{"formula": "AlP", "sg": "P4/nmm", "xc": "GW (G0W0 from r2SCAN)", "calculated band gap [eV]": 1.64, "experiment": "AlP (F-43m): band gap = 2.45 eV (300 K)"}
{"formula": "Cs4Li4Cu2Ga2Se5S3", "sg": "P1, #1", "xc": "r2SCAN meta-GGA", "shear modulus [GPa]": 17, "Young's modulus [GPa]": 42}
{"formula": "chalcopyrite Ga2AsP", "sg": "I-42d", "xc": "r2SCAN meta-GGA", "density [g/cm³]": 4.75, "energy above competing phases [meV/atom]": 3, "cohesive energy [eV/atom]": 3.46}
{"formula": "chalcopyrite MgSnP2", "xc": "r2SCAN+rVV10", "volume [Å³/atom]": 24.8}
{"formula": "NaLiO", "sg": "Pnma", "xc": "r2SCAN meta-GGA", "volume [Å³/atom]": 12.1}
{"formula": "Ba2In2O5 (barium indate)", "sg": "Pbam, #55", "case": "(010) facet", "xc": "r2SCAN meta-GGA", "surface energy [J/m2]": 0.84}
{"formula": "Zr3As2N2(0001) surface", "sg": "P-3m1, #164", "xc": "DFT (PBEsol)", "surface energy [J/m2]": 0.20}
{"formula": "CoNi24Bi15S16", "sg": "Pm, #6", "xc": "r2SCAN+rVV10", "remark": "the magnetic order is undecided", "largest atomic moment [μB]": 1.98, "magnetisation [T]": 0.02, "size of the spin polarisation at Fermi level [%]": 1, "lead of parallel spins over the best other order [meV per magnetic atom]": 0.0}
{"formula": "β-RbCuC2", "xc": "r2SCAN meta-GGA", "magnetic moment [μB/atom]": 0.00}
{"formula": "Ca2Sc2O5", "sg": "Cmcm", "case": "interstitial H", "xc": "the study of a defect (r2SCAN, against HSE06's band edges)", "defect's formation energy in mid-gap, under the growth that favours it [eV]": 0.23}
{"formula": "ilmenite-type LiNbO3", "sg": "R-3", "xc": "r2SCAN meta-GGA", "formation energy [eV/atom]": -2.77, "experiment": "LiNbO3 (hexagonal, R3c): formation enthalpy = -1365.2 kJ/mol, or -2.8299 eV/atom (298 K)"}
{"formula": "CrSi11O25(100) surface", "sg": "P1, #1", "case": "nonmagnetic calculation", "xc": "r2SCAN meta-GGA", "remark": "may be polar", "surface energy [J/m2]": 1.28}
{"formula": "Hf2N2Po", "sg": "I4/mmm", "xc": "r2SCAN meta-GGA", "remark": "with spin-orbit coupling", "energy above competing phases [meV/atom]": 126}
{"formula": "SrPtO3", "sg": "Pnma, #62", "xc": "r2SCAN+rVV10", "volume [Å³/atom]": 12.4}
{"formula": "Cr2GaN", "sg": "P6_3/mmc, #194", "xc": "r2SCAN meta-GGA", "largest atomic moment [μB]": 2.20, "magnetisation [T]": 0.00, "size of the spin polarisation at Fermi level [%]": 0.00, "lead of parallel spins over the best other order [meV per magnetic atom]": -158, "experiment": "ordered moment = 1.56 μB (for Cr, 6 K, neutron powder diffraction)"}
{"formula": "Pd10InGaAs2", "sg": "P4/mmm, #123", "xc": "r2SCAN meta-GGA", "density [g/cm³]": 10.51, "energy above competing phases [meV/atom]": 1, "cohesive energy [eV/atom]": 4.23, "states at Fermi level [per eV per atom]": 0.14}
{"formula": "Li3In2AlTe6", "sg": "I-42d, #122", "xc": "r2SCAN+rVV10", "bulk modulus [GPa]": 29}
{"formula": "BaMg5Nb5O17(PO4)", "sg": "P1, #1", "case": "nonmagnetic calculation", "xc": "r2SCANh", "volume [Å³/atom]": 13.2}
{"formula": "Na3Ca2NbO6", "sg": "Fddd, #70", "xc": "G0W0 from r2SCAN (with r2SCAN's spin-orbit coupling added)", "calculated least direct gap by G0W0 with spin-orbit coupling [eV]": 6.22, "calculated excess of the least direct gap over the band gap by G0W0 with spin-orbit coupling [eV]": 0.07}
{"formula": "W4BeB4", "sg": "Cmcm, #63", "xc": "r2SCAN meta-GGA", "volume [Å³/atom]": 10.0}
{"formula": "Sc10V10C19", "sg": "R-3m, #166", "xc": "r2SCAN meta-GGA", "bulk modulus [GPa]": 193}
{"formula": "InGaP2", "sg": "I-42d", "xc": "r2SCAN meta-GGA", "binding energy of a hydrogen-like donor [meV]": 9.7, "orbital radius of a hydrogen-like donor [Å]": 60.8, "static permittivity that screens a point charge": 12.3}
{"formula": "Sn5Se9", "sg": "R-3m, #166", "xc": "a learned potential, on slabs that it relaxed and DFT didn't", "mean surface energy of the equilibrium shape, from slabs that a learned potential relaxed and DFT didn't [J/m²]": 0.27, "share of the equilibrium shape on its main form of face, from slabs that a learned potential relaxed and DFT didn't [%]": 44, "flatness of the equilibrium shape, from slabs that a learned potential relaxed and DFT didn't": 2.02, "elongation of the equilibrium shape, from slabs that a learned potential relaxed and DFT didn't": 1, "sphericity of the equilibrium shape, from slabs that a learned potential relaxed and DFT didn't": 0.83}
{"formula": "Hf2ZrSn2N2", "sg": "P6_3/mmc, #194", "xc": "r2SCAN meta-GGA", "density [g/cm³]": 10.17, "energy above competing phases [meV/atom]": 196, "cohesive energy [eV/atom]": 6.02, "states at Fermi level [per eV per atom]": 0.39}